First-principles data

- monoclinic ordered CuTe0.5Se1.5 in Cc: HSE06+D3 atomic volume 21.7 Å³ per atom
- triclinic F36 Ru1 Y11 in P1: r2SCAN0 atomic volume 11.2 Å³ per atom
- tetragonal Gd2 Pd1 Sb4 in P-4m2: r²SCAN B_0 70 GPa
- rhombohedral Ca1 Fe4 Mn4 O24 Sr7 in R3m: r2SCAN+U elastic shear modulus 102 GPa, Young's modulus of elasticity 252 GPa
- C14 FeBe2 in P63/mmc, (11-22) surface: r²SCAN vacuum work function 4.76 eV
- PbIn2S4 in C2/m: derived from a search for surface states (r2SCAN) (remark: a narrow gap among heavy atoms, without spin-orbit coupling) bulk bandgap retention at the surface with a semilocal functional 100 %
- triclinic Ba4 Fe4 O11 in P1: HSE06 computed E_g (direct) 1.89 eV
- tetragonal P1 Se1 Th1 in P4/nmm: r²SCAN elastic shear modulus 44 GPa, Young's modulus of elasticity 114 GPa
- c-boron phosphide, Os(B): r2SCAN, against HSE06's band edges defect donor level below the conduction band edge 0.75 eV, acceptor ionization energy 1.72 eV, depth of the defect's deepest level from the nearer band edge 0.75 eV
- SrB2S4 in R-3: r2SCAN+rVV10 atomic volume 21.9 Å³ per atom [observed: volume 21.93 Å³/atom (diffraction)]
- ZrVSi in P4/nmm: r²SCAN E_surf for the lowest-energy termination of the most easily formed face 2.09 J/m^2, electron work function for the energetically most favorable surface orientation and termination 2.82 eV
- trigonal As2 Co1 Ni1 in P-3m1, (10-10)-oriented surface: r²SCAN adsorption energy of H2O calculated with the r²SCAN functional -0.38 eV, adsorption energy of NH3 calculated with the r²SCAN functional -0.70 eV, r2SCAN adsorption energy difference (H2O minus NH3) 0.324 eV
- Ba3Fe10SnO20 in C2/m: r²SCAN atomic volume 14.0 Å³ per atom
- tetragonal Ge3 Pd1 Sr1 in I4mm, (101)-oriented surface: r²SCAN γ_surf 0.88 J/m^2
- hexagonal Ag5 Ba1 in P6/mmm: PBEsol net spin moment 0.00 μ_B/atom
- Mg2ZnO3 in Cmc21, (110) surface, atoms: as cut: r2SCAN+rVV10 ionization potential (semilocal DFT) 5.71 eV, EA (semi-local DFT) 2.57 eV
- Cr3Si4 in I4/mmm, dilute Ni solute: r²SCAN enthalpy of solution of Ni 0.24 eV, enthalpy of solution of Ni at saturation 1.04 eV, Ni impurity relaxation volume Ω_rel 0.9 Å^3
- SrIn2O4 in Pnma: r²SCAN calculated density 6.81 g cm⁻³, formation energy with respect to competing phases -65 meV per atom, crystal binding energy relative to isolated atoms 4.79 eV atom⁻¹
- orthorhombic P1 S5 Zr4 in F222: r²SCAN atomic volume 20.8 Å³ per atom
- inverse spinel Mn2FeO4 in Imma: r²SCAN highest magnetic moment on any atom 3.83 μ_B, μ_0M_s 0.61 T, abs((N_↑ − N_↓)/(N_↑ + N_↓)) at E_F 100 %, FM stabilisation energy against the most favourable competing order -170 meV per magnetic atom [observed: Mn2FeO4 (spinel): saturation moment per atom 0.221 μB]
- Be8Sn8BiAs12P3 in C2, (100) surface: r²SCAN (remark: may be polar) γ_surf 0.88 J/m^2
- Cu(CO)(HSO4) in P21/c: derived from HSE06, and from the study of self-trapping (r2SCAN+rVV10, with the carrier's self-interaction removed), with any spin-orbit correction computed E_g (incl. any SOC shift) − STH level depth 2.10 eV
- Zr3N2 in R-3m, (0001) surface: r²SCAN (remark: on (0001), next to Zr) r2SCAN energy of H2O fragments coadsorbed on neighboring sites -4.03 eV
- Hf3Ir4Al8 in Fm-3m: r²SCAN calculated density 10.81 g cm⁻³, formation energy with respect to competing phases -27 meV per atom, crystal binding energy relative to isolated atoms 6.05 eV atom⁻¹, Fermi-level density of states 0.25 per eV per atom